First-principles data

Task: estimate the r2SCAN meta-GGA result for MgLaSi<sub>2</sub> in Cmmm.
Answer: theoretical energy gap 0.00 eV

Task: estimate the r2SCAN meta-GGA result for SrSc2SiO6 in P-1.
Answer: theoretical energy gap 5.18 eV

Task: estimate the r²SCAN+rVV10 result for MgCd2As2 in P42/nmc.
Answer: theoretical energy gap 0.49 eV

Task: estimate the r2SCAN meta-GGA result for OsMo<sub>6</sub>Si in Pm-3.
Answer: theoretical energy gap 0.00 eV

Q: What does r2SCAN meta-GGA give for GaHgAsTe in P3m1?
A: The theoretical energy gap is 0.00 eV.

Task: estimate the r2SCAN meta-GGA result for Ir<sub>5</sub>Ni<sub>2</sub>Fe<sub>9</sub> in P4/mmm.
Answer: theoretical energy gap 0.00 eV

Task: estimate the r²SCAN+rVV10 result for SnAlCuF<sub>7</sub> in P1.
Answer: theoretical energy gap 0.00 eV

Q: What does r2SCAN meta-GGA give for Y2Si in Pnma?
A: The theoretical energy gap is 0.00 eV.

Q: What does r²SCANh give for magnesium thioaluminate in I-4?
A: The theoretical energy gap is 4.45 eV.
When MgAl2S4 (Pnma) is measured, the band gap is 4.33 eV (single crystal, 13 K, optical absorption).

Q: What does HSE06 hybrid DFT give for SrVO3 in P4mm?
A: The theoretical energy gap is 1.84 eV.

Q: What does r²SCANh give for perovskite bismuth indate in Pna2<sub>1</sub>?
A: The theoretical energy gap is 4.19 eV.

Q: What does HSE06 hybrid DFT give for NiCuNa<sub>2</sub>F<sub>6</sub> in P2<sub>1</sub>/c?
A: The theoretical energy gap is 4.46 eV.

Task: estimate the r²SCAN+U result for W<sub>2</sub>Os<sub>3</sub>CsO<sub>14</sub> in R-3m.
Answer: theoretical energy gap 0.00 eV

Q: What does HSE06 hybrid DFT give for SbBr in P2<sub>1</sub>/m?
A: The theoretical energy gap is 1.43 eV.

Q: What does HSE06 hybrid DFT give for Cs2Ba2Te3 in I4/mmm?
A: The theoretical energy gap is 1.88 eV.

Q: What does HSE06 hybrid DFT give for ScKO<sub>2</sub> in I-42d?
A: The theoretical energy gap is 5.28 eV.

Q: What does r²SCAN+U+rVV10 give for VO2(M1) in P21/c?
A: The theoretical energy gap is 0.47 eV.
As measured, it has a band gap of 0.6 eV (monoclinic M1).

Q: What does HSE06 hybrid DFT give for CrTiB<sub>3</sub> in Cmcm?
A: The theoretical energy gap is 0.00 eV.

Q: What does HSE06 hybrid DFT give for ordered Ba<sub>0.5</sub>Ca<sub>0.5</sub>Cl<sub>2</sub>F<sub>8</sub> in I-4?
A: The theoretical energy gap is 5.24 eV.

Q: What does HSE06 hybrid DFT give for SrZrAs2 in R-3m?
A: The theoretical energy gap is 0.00 eV.

Q: What does r2SCAN meta-GGA give for Li4BeSiO2N2 in Pmmn?
A: The theoretical energy gap is 3.65 eV.

Q: What does HSE06 hybrid DFT give for NaCaAlIrO6 in P4/n?
A: The theoretical energy gap is 1.17 eV.

Task: estimate the r²SCAN+U result for FeAgRbF<sub>6</sub> in I-4m2.
Answer: theoretical energy gap 0.95 eV

Q: What does r2SCAN meta-GGA give for SrTeF<sub>6</sub> in I-4?
A: The theoretical energy gap is 6.11 eV.